Computed values

[GGA-PBEsol] ordered Hf₀.₈Zr₀.₂N (#139), O on the N site (next to 2 Hf and 4 Zr), 10% O substitution: density of states within about 0.4 eV of the Fermi level = 0.316 states/eV per atom
[PET-OMat-S (machine-learned potential)] PtPdSi2 (Pmc21): formation energy = -0.60 eV/atom
[AM05] Au₂InGa₂ (#194): density of states within about 0.4 eV of the Fermi level = 0.342 states/eV per atom
[LDA] A7 phosphorus: bulk modulus = 60 GPa [experimental value: bulk modulus 46 GPa (rhombohedral, powder, high-pressure phase, extrapolated to zero pressure, diamond anvil XRD)]
[SevenNet-l3i5 (machine-learned potential)] AlNO₄ (#82): formation energy = -1.03 eV/atom
[revPBE] CuPt-ordered Ga2PAs (R3m), (11-20) surface, 4.0 Å film: ionization potential = 5.38 eV
[LDA] Mn3Al (Fm-3m), (110) surface, 4.0 Å film (remark: not the ground state; doubtful): work function = 4.98 eV
[GGA-PBE] (11-20)-oriented Li₂NbBiO₆ surface (#148), slab thickness = 7.8 Å: electron affinity = 5.90 eV
[rVV10] bismuth monotelluride (#164), Cl on the Te site (site 3 of 3), 1 of 18 replaced (remark: doubtful): substitution energy = -0.50 eV
[PET-OMat-S (machine-learned potential)] Mg3Se2S (Cmc21), (010) surface, 10.8 Å film: surface energy = 0.44 J/m2
[GGA-PBE] (0001)-oriented niobium digermanide surface (#180), slab thickness = 6.8 Å: mean distance to the nearest neighbour = 2.689 Å, distance between the film's outermost nuclei = 4.805 Å, shortest distance between two atoms = 2.608 Å
[PBE+D3(BJ)] TiSnSSe₃ (#6): lattice constant a = 5.867 Å, lattice constant b = 3.582 Å, lattice constant c = 6.537 Å, density = 5.265 g/cm³, mean distance to the nearest neighbour = 2.543 Å, β of the conventional cell = 90.03 °
[LDA] (11-20)-oriented ordered PbS₀.₅Se₀.₅ surface (#166), slab thickness = 6.5 Å (remark: doubtful: it includes the strain energy of another functional's geometry): surface energy = 0.79 J/m2
[optB86b-vdW] L12 TiZn3 (Pm-3m), (111) surface, 4.5 Å film: work function = 4.53 eV
[AM05] Ge₃C (#160), P on the Ge site (site 9 of 12), 8.33% P substitution: density of states within about 0.4 eV of the Fermi level = 0.159 states/eV per atom
[r2SCAN+rVV10] spinel nickel germanate, neutral vacancy on the Ni sublattice, supercell size: 28 atoms, reference: pure elements (remark: doubtful: it includes the strain energy of another functional's geometry): formation energy = 3.96 eV
[LDA] (100)-oriented ordered W₀.₈Mo₀.₂ surface (#12), slab thickness = 6.4 Å (remark: doubtful: it includes the strain energy of another functional's geometry): surface energy = 4.28 J/m2
[GGA-PBEsol] (11-20)-oriented silver bismuth disulfide surface (#166), slab thickness = 4.0 Å: surface energy = 0.33 J/m2
[revPBE+D3(BJ)] ordered AlAs₀.₂₅P₀.₇₅ (#215): electron effective mass = 0.30 m_e
[HSE06@PBE] In5GaTe6, sheet: ionization potential = 5.73 eV
[r²SCAN] (111)-oriented Ti₃Ag surface (#221), slab thickness = 11.7 Å: calculated band gap = 0.00 eV
[revPBE+D3(BJ)] Li₂AuAlAs₂ (#160), neutral Au antisite on the Al site, supercell size: 24 atoms, reference: pure elements (remark: doubtful: it includes the strain energy of another functional's geometry): formation energy = 0.19 eV
[GGA-PBEsol] Na3Bi (Fm-3m), (110) surface, 10.7 Å film: work function = 3.28 eV
[GGA-PBE] ZrPdSn (#216): volume = 21.8 Å³/atom [experimental value: volume 21.05 Å³/atom (diffraction)]